monoclinic ordered Mg0.5Zn0.5O (Cm, monoclinic) by PBE0@PBE → calculated band gap Eg 4.32 eV [experiment: Mg0.5Zn0.5O (alloy, P63mc): band gap 4.5 eV (film)]
CaSn2CdO4 (Pm), at 3 GPa by HSE06@PBE → calculated band gap Eg 1.31 eV
anatase-type ZrO2, +2% (001) biaxial strain, out-of-plane dimension fixed by GW (G₀W₀@PBE) → calculated band gap Eg 5.41 eV [experiment: ZrO2 (phase not stated): band gap 5.8 eV (gate oxide)]
tetragonal Co3NiSi8 (I4/mmm, tetragonal), (001)-plane biaxial strain: +2.25% by LDA (VWN) → calculated band gap Eg 0.00 eV
TaRuCo2 (P4/mmm) by RPBE → calculated band gap Eg 0.00 eV
rhombohedral InSe (R3m, rhombohedral) by PBE+D3(BJ) → calculated band gap Eg 0.32 eV [experiment: band gap 1.26 eV (γ, single crystal, 300 K, direct)]
melilite-type Ba2CdGe2O7 by PBE0@PBE → calculated band gap Eg 5.36 eV
NiCl2, sheet by HSE06 → calculated band gap Eg 4.13 eV
monoclinic Ag3Cu3Sn2 (Pm, monoclinic), -3% (001) biaxial strain, out-of-plane dimension fixed by PBE+D3(BJ) → calculated band gap Eg 0.00 eV
hexagonal ZnS (P6_3/mmc, hexagonal), input structure in space group P63/mmc by HSE06@PBE → calculated band gap Eg 2.59 eV [experiment: ZnS (sphalerite, F-43m): band gap 3.6 eV]
trigonal Ag2CuIn (P3m1, trigonal), (0001)-plane biaxial strain: +0.75% by rev-vdW-DF2 → calculated band gap Eg 0.00 eV
tetragonal Y2Ni2O3S3 (P-4m2, tetragonal) by PBE+U → calculated band gap Eg 0.00 eV
monoclinic RbOH (P2_1/m, monoclinic), (001)-plane biaxial strain: -0.8% by B3LYP → calculated band gap Eg 4.89 eV
monoclinic NaHSO4 (P2_1/c, monoclinic), shear strain of +1.2% between the [100] and [010] directions by PBE → calculated band gap Eg 5.50 eV
monoclinic YGaAlN3 (Cm, monoclinic) by HSE06 → calculated band gap Eg 3.59 eV
rhombohedral Na2HCl (R-3m, rhombohedral) by r2SCAN → calculated band gap Eg 4.60 eV
orthorhombic LaTaO4 (Cmmm, orthorhombic) by HSE06 → calculated band gap Eg 3.88 eV
Ga3Al2InN3P3 (P31m), +3% biaxial strain in the (11-20) plane, other dimensions held by LDA → calculated band gap Eg 0.00 eV
La2O3 (P6/mmm), started as P-62m by HSE06@PBE → calculated band gap Eg 2.90 eV [experiment: La2O3 (P-3m1): band gap 5.4 eV]
cubic Cs2AgYCl6 (Fm-3m, cubic) by revPBE → calculated band gap Eg 3.97 eV
ScSbSTe2, ultrathin sheet by LAK → calculated band gap Eg 1.29 eV
Sn3SiO8 (R-3), +1.6% biaxial strain in the (0001) plane by mBJ → calculated band gap Eg 2.36 eV
zinc-blende CdS (F-43m) by PBEsol → calculated band gap Eg 0.90 eV [experiment: band gap 2.42 eV (sphalerite, 298 K)]
HfSnSe4, ultrathin sheet, under an in-plane biaxial strain of +1% by HSEsol (remark: doubtful: the step to a band edge, which was taken from another method's bands, may not hold here) → calculated band gap Eg 0.00 eV
InGaN2 (P3m1) by PBE+D3 → calculated band gap Eg 0.33 eV [experiment: In0.5Ga0.5N (alloy, wurtzite, P63mc): band gap 1.75 eV (film, 295 K, optical absorption)]
Ba2YInSe5 (Cmc21) by PBEsol → calculated band gap Eg 1.06 eV [experiment: band gap 2.31 eV (powder, diffuse reflectance)]
vacancy-ordered double perovskite Cs2TeCl6 (Fm-3m, cubic) by r2SCANh → calculated band gap Eg 3.43 eV [experiment: optical gap 2.51 eV (powder, optical absorption edge)]
tetragonal SmCo2Ge2 (I4/mmm, tetragonal), (001)-plane biaxial strain: -0.8% by PBEsol → calculated band gap Eg 0.00 eV
GeIn2Te4, ultrathin sheet by PBE → calculated band gap Eg 0.00 eV
trigonal CdZnSSe (P3m1, trigonal) by rSCAN → calculated band gap Eg 1.66 eV [experiment: Cd0.5Zn0.5S0.5Se0.5 (wurtzite, P63mc): band gap 2.45 eV (film, 300 K, optical transmission)]
monoclinic GaAl2BN4 (Pm, monoclinic) by r2SCAN → calculated band gap Eg 3.89 eV
cubic diamond (C) by GW (G₀W₀@PBE) → calculated band gap Eg 5.44 eV [experiment: band gap 5.47 eV (diamond)]